We ran r²SCAN on In₄AuSbAs₄ (space group Imm2) and found that its formation energy is -0.21 eV per atom. We ran EAM (force field) on Ti₄PdAg (space group Cmmm) (remark: doubtful: it relaxed to a cell whose proportions differ from the given one's by over 8%; without LO-TO splitting) and found that its highest zone-center phonon is 272 cm⁻¹. When Ag₂CdHfSe₂Te₂ (space group Fmm2) is calculated with r²SCAN, the volume is 30.7 Å³ per atom. We ran PET-OMat-S (machine-learned potential) on Sc₂InYN₄ (space group C2/m) (remark: without LO-TO splitting) and found that its highest zone-center phonon is 574 cm⁻¹. We ran PBEsol+D3 on CsKS (space group F4̄3m) and found that its calculated band gap is 2.01 eV. When ZnSnBi₂ (space group I4̄2d) is calculated with r²SCAN (remark: metallic, and in good metals electrons carry most of the heat; the lattice part leaves out scattering by electrons, so may be too high), the lowest optical phonon at the zone centre (negative if imaginary) is 30.57 cm⁻¹, the mean lattice thermal conductivity at 300 K is 6.238 W/(m K), the lattice thermal conductivity across the c axis at 300 K is 6.200 W/(m K), the lattice thermal conductivity along the c axis at 300 K is 6.312 W/(m K) and the mean lattice thermal conductivity at 300 K with a single isotope of each element is 6.300 W/(m K). When MgRh₂NiC (space group P4/mmm) is calculated with GGA-PBEsol, the formation energy is -0.27 eV per atom. When TaTiGe₂Si₂ (space group C2/m) is calculated with r²SCAN, the electron-phonon coupling constant λ is 0.457 and the electrons' mean free path at 300 K is 6.577 nm. We ran r²SCAN on Ga₂S₂Se (space group Cc) and found that its lowest optical phonon at the zone centre (negative if imaginary) is 65.27 cm⁻¹. When MnCo4Ga3 (space group R-3m) is calculated with HSE (remark: doubtful), the volume is 13.3 Å³ per atom. When Ti₄CuZn (space group P4/mmm) is calculated with HSE03, the calculated band gap is 0.00 eV. We ran HSE on GaInB₃As₅ (space group Cm) and found that its volume is 17.7 Å³ per atom. We ran GGA-PBEsol on RbKHgSe (space group I-4m2) and found that its volume is 32.0 Å³ per atom. When MgHfPtZn (space group F4̄3m) is calculated with DFT-LDA (remark: without LO-TO splitting), the highest zone-center phonon is 277 cm⁻¹. We ran r²SCAN on SrAu2Ga (space group R-3m) and found that its transverse speed of sound in a polycrystal is 1.578 km/s and its elastic Debye temperature is 183.3 K. We ran HSE on Sc4SnC2Sb (space group P-6m2) and found that its density of states within about 0.2 eV of the Fermi level is 0.284 states/eV per atom. When MgAgGaSe₂S (space group P1) is calculated with HSE, the volume is 24.4 Å³ per atom. When LaInS₂ (space group R3̄m) is calculated with DFT-LDA, the calculated band gap is 1.50 eV. When Ag₂Cu₃Al₂ (space group C2/m) (-2% uniaxial deformation along [001]) is calculated with r²SCAN, the volume is 13.9 Å³ per atom. When Ti₂VSi₃ (space group Amm2) ((100)-plane biaxial strain: -0.8%) is calculated with GGA-PBEsol, the lowest optical phonon at the zone centre (negative if imaginary) is 156.4 cm⁻¹. When Ti₃Ga (space group I4/mmm) is calculated with GGA-PBEsol, the density of states within about 0.2 eV of the Fermi level is 0.936 states/eV per atom, the mean Fermi velocity is 2.503 10⁵ m/s, the Drude plasma energy (mean over directions) is 3.612 eV, the Drude plasma energy (in the basal plane) is 4.139 eV, the resistivity times mean free path, ρλ (mean over directions) is 11.54 10⁻¹⁶ Ω m² and the resistivity times mean free path, ρλ (in the basal plane) is 9.068 10⁻¹⁶ Ω m². We ran optB88-vdW on CdZnPb2Bi4 (space group I-4) and found that its density of states within about 0.2 eV of the Fermi level is 0.234 states/eV per atom. Measurements on Cu3PSe4 (Pmn21) find a volume of 20.45 Å³/atom (diffraction). We ran TPSS on Cu₃PSe₄ (space group P4̄3m) and found that its volume is 21.1 Å³ per atom. We ran PET-MAD-S 1.6 (machine-learned potential) on Mg3Zn2Se5 (space group I-4m2) and found that its bulk modulus is 52 GPa. We ran MVS on Co₅Pd (space group P3̄m1) (15 GPa) and found that its density of states within about 0.2 eV of the Fermi level is 0.954 states/eV per atom, its spin polarisation near the Fermi level is -72.38 % and its largest spin moment on one atom is 1.918 μB. When Ba₂Zn₃Al (space group Cm) is calculated with HSE, the calculated band gap is 0.00 eV. We ran SCAN+rVV10 on TiZn2Ge (space group P4/mmm) and found that its formation energy is -0.37 eV per atom. When VFe₄AlSi₂ (space group R3̄m) ((101̄0)-plane biaxial strain: -2.25%) is calculated with HISS, the calculated smallest direct gap is 2.217 eV, the energy relative to the unstrained cell is 22.39 meV/atom and the mean in-plane stress, positive in tension is -16.11 GPa. We ran r²SCAN+SOC on PtCu₂Al₄ (space group Cmmm) and found that its density of states within about 0.2 eV of the Fermi level is 0.175 states/eV per atom. When SrPdZn₄ (space group P6̄m2) is calculated with MS-PBEl, the calculated band gap is 0.00 eV. We ran SCAN on Ca2RuN2 (space group I4/mmm) and found that its volume is 16.0 Å³ per atom. As measured, unstrained ZrC (Fm-3m) has a zone-centre TO phonon of 13 THz (zone-centre optical mode, TO and LO not distinguished). We ran GGA-PBEsol on rock-salt ZrC (space group Fm-3m) (-1% uniaxial strain along [111]) (remark: without LO-TO splitting) and found that its highest zone-center phonon is 449 cm⁻¹.